Calculated properties

Q: What does TASK give for BaAg2BSe4 (I-42m)?
A: The density of states within about 0.4 eV of the Fermi level is 0.327 states/eV per atom.

Task: estimate the PET-OMat-S (machine-learned potential) result for Y3Ag2Al (P4/mmm).
Answer: volume 24.0 Å³ per atom

Q: What does HSE06 give for Sc₈BiSbSe₆ (No. 65)?
A: The density of states within about 0.4 eV of the Fermi level is 0.433 states/eV per atom.

Task: estimate the r2SCAN+SOC result for a (110)-oriented Ta₃Ru₄Al surface (No. 123) (4.3 Å thin film).
Answer: work function 4.54 eV

Q: What does MS-PBEl give for a neutral Nb vacancy (site 1 of 2) in Nb₂GaC (niobium gallium carbide) (No. 160) (supercell of 28 atoms)?
A: The density of states within about 0.4 eV of the Fermi level is 0.354 states/eV per atom.

Q: What does vdW-DF3-opt2 give for a substitutional Ir impurity at the Rh site in Rh₂CuGe (No. 225) (1-in-16 replacement)?
A: The density of states within about 0.4 eV of the Fermi level is 0.448 states/eV per atom.

Q: What does rev-vdW-DF2 give for a neutral Hf vacancy (next to 4 C and 2 N) in HfZrCN (P4mm) (48-atom cell)?
A: The density of states within about 0.4 eV of the Fermi level is 0.233 states/eV per atom.

Q: What does r2SCAN give for a (100)-oriented BaSrCa₂Sb₂O surface (No. 107) (4.8 Å thin film)?
A: The electron affinity is 1.47 eV.

Task: estimate the PBEsol result for Y₂HfGa₂ (No. 127).
Answer: volume 22.5 Å³ per atom

Task: estimate the HSE06 result for a neutral Ti vacancy (site 1 of 2) in Ti₆GaSi (No. 187) (supercell of 24 atoms).
Answer: density of states within about 0.4 eV of the Fermi level 0.625 states/eV per atom

Q: What does evGW0@r2SCAN give for a sheet of gray As (R-3m) (2 layers)?
A: The theoretical band gap is 2.09 eV.
Experiment gives bulk As (amorphous) a band gap of 1.18 eV (300 K).

Task: estimate the HSE06+D3(BJ) result for H₂AlCl₅ (No. 1).
Answer: theoretical band gap 6.69 eV

Q: What does HSE06 give for a (100)-oriented Pt₂Pd₃Zn₂ surface (No. 12) (8.7 Å thin film) (remark: doubtful: it includes the strain energy of another functional's geometry)?
A: The surface energy is 1.65 J/m².

Task: estimate the r2SCAN result for WB₂ (tungsten diboride) (No. 12).
Answer: lattice constant a 5.219 Å, lattice constant b 3.010 Å, lattice constant c 7.202 Å, density 12.43 g/cm³, mean distance to the nearest neighbour 1.935 Å and mean distance from W to its 10 nearest neighbours 2.343 Å
In the lab, WB2 (hexagonal) shows a density of 12.75 g/cm³.

Q: What does PBEsol0 give for a substitutional vanadium impurity at the Cd site in CdSiP₂ (cadmium silicon diphosphide) (No. 122) (1-in-10 replacement) (remark: doubtful)?
A: The theoretical widest gap near the Fermi level is 1.922 eV.
As measured, undoped CdSiP2 (I-42d) has a band gap of 2.2 eV.

Q: What does PBEsol give for a neutral N vacancy (next to 4 Hf and 2 Sc) in Sc3Hf5N8 (R-3m) (32-atom cell, from the pure elements)?
A: The formation energy is 3.78 eV.

Task: estimate the HSE06 result for BaSbAs2 (C2/m).
Answer: density of states within about 0.4 eV of the Fermi level 0.045 states/eV per atom

Task: estimate the HSE06 result for a (101)-oriented Sc₄ZrRu₅ surface (No. 123) (12.5 Å thin film).
Answer: theoretical band gap 0.00 eV

Q: What does LDA give for a (110)-oriented Y₂CuTe surface (No. 63) (7.9 Å thin film)?
A: The density of states within about 0.2 eV of the Fermi level is 1.122 states/eV per atom.

Q: What does LDA give for a (001)-oriented IrPTe surface (No. 14) (6.0 Å thin film) (remark: doubtful: it includes the strain energy of another functional's geometry)?
A: The surface energy is 1.10 J/m².

Q: What does PBEsol+DMFT give for MnPt2Ni4 (P-1)?
A: The largest lasting moment of a d shell in the paramagnet is 3.653 μB and the largest instantaneous moment of a d shell is 3.799 μB.

Task: estimate the r2SCAN result for a neutral Ag vacancy (site 2 of 3) in ordered BaAg₂Sn₀.₅Ge₁.₅ (No. 115) (supercell of 40 atoms).
Answer: density of states within about 0.4 eV of the Fermi level 0.499 states/eV per atom

Task: estimate the HSE06 result for a (110)-oriented MnCo₂Ga₈ surface (No. 65) (12.8 Å thin film) (remark: doubtful).
Answer: work function 4.24 eV

Task: estimate the r2SCAN result for ordered Cd₀.₂₅Hg₀.₇₅Se₀.₂₅Te₀.₇₅ (No. 38).
Answer: lattice constant a 4.574 Å, lattice constant b 9.156 Å and lattice constant c 12.94 Å